Simulation summary

Task: estimate the vdW-DF-cx result for cobalt monophosphide (Pnma, no. 62).
Answer: G_iso 117 GPa, isotropic Young's modulus 296 GPa, isotropic Poisson's ratio 0.265, second-order elastic constant C11 373 GPa, second-order elastic constant C12 152 GPa and second-order elastic constant C13 126 GPa

Q: What does LAK give for cubic sodium chlorate?
A: The G_iso is 19.1 GPa, the isotropic Young's modulus is 49.2 GPa, the isotropic Poisson's ratio is 0.289, the second-order elastic constant C11 is 74.0 GPa, the second-order elastic constant C12 is 21.3 GPa and the second-order elastic constant C13 is 21.3 GPa.
Measurements on it find a shear modulus of 13.8 GPa (cubic, 298 K, Hill average of single-crystal constants, ultrasonic pulse), a Poisson's ratio of 0.277 (cubic, 298 K, Hill average of single-crystal constants, resonance), a C11 of 49.9 GPa (single crystal, 293 K, ultrasonic) and a C12 of 14.2 GPa (cubic, single crystal, 298 K).

Q: What does HSE06+D3 give for tetragonal LuLF?
A: The G_iso is 37.2 GPa, the isotropic Young's modulus is 98.6 GPa, the isotropic Poisson's ratio is 0.326, the second-order elastic constant C11 is 141 GPa, the second-order elastic constant C12 is 60.2 GPa and the second-order elastic constant C13 is 68.2 GPa.

Q: What does r²SCAN give for chalcopyrite copper gallium ditelluride (I-42d, no. 122)?
A: The G_iso is 28.2 GPa, the isotropic Young's modulus is 72.1 GPa, the isotropic Poisson's ratio is 0.280, the second-order elastic constant C11 is 79.0 GPa, the second-order elastic constant C12 is 42.4 GPa and the second-order elastic constant C13 is 42.5 GPa.
As measured, CuGaTe2 (I-42d) has a Young's modulus of 60.4 GPa (chalcopyrite, ultrasound).

Task: estimate the r2SCAN+D3 result for beryllium telluride (F-43m, no. 216).
Answer: G_iso 43.8 GPa, isotropic Young's modulus 106 GPa, isotropic Poisson's ratio 0.211, second-order elastic constant C11 104 GPa, second-order elastic constant C12 39.9 GPa and second-order elastic constant C13 39.9 GPa
Experiment gives BeTe (F-43m) a C11 of 89 GPa (film, Raman frequencies of folded acoustic phonons).

Task: estimate the vdW-DF3-opt2 result for face-centered cubic palladium.
Answer: G_iso 47.8 GPa, isotropic Young's modulus 132 GPa, isotropic Poisson's ratio 0.380, second-order elastic constant C11 218 GPa, second-order elastic constant C12 166 GPa and second-order elastic constant C13 166 GPa
Experiment gives it a shear modulus of 44 GPa (ultrasonic pulse-echo overlap), a Young's modulus of 112 GPa, a Poisson's ratio of 0.39 (fcc, 298 K, annealed), a C11 of 222.13 GPa (single crystal, 293 K, ultrasonic) and a C12 of 176 GPa (fcc, 298 K).

Task: estimate the AM05 result for H-phase Ti₂CS.
Answer: G_iso 146 GPa, isotropic Young's modulus 351 GPa, isotropic Poisson's ratio 0.202, second-order elastic constant C11 357 GPa, second-order elastic constant C12 105 GPa and second-order elastic constant C13 115 GPa
Experiment gives Ti2CS (P63/mmc) a shear modulus of 125 GPa (hexagonal 211 MAX phase, ceramic, 300 K, ultrasonic echo-pulse), a Young's modulus of 290 GPa (211 MAX phase) and a Poisson's ratio of 0.16 (211 MAX phase).

Task: estimate the vdW-DF3-opt2 result for hexagonal rhenium diboride.
Answer: G_iso 275 GPa, isotropic Young's modulus 652 GPa, isotropic Poisson's ratio 0.184, second-order elastic constant C11 647 GPa, second-order elastic constant C12 162 GPa and second-order elastic constant C13 128 GPa
Experiment gives it a shear modulus of 276 GPa (polycrystal, 300 K, resonant ultrasound spectroscopy), a Young's modulus of 712 GPa, a Poisson's ratio of 0.163 (polycrystal, 300 K, resonant ultrasound spectroscopy), a C11 of 674 GPa (hexagonal ReB2 type, 295 K, resonant ultrasound spectroscopy), a C12 of 192 GPa (hexagonal ReB2 type, 295 K, resonant ultrasound spectroscopy) and a C13 of 185 GPa (295 K, resonant ultrasound spectroscopy).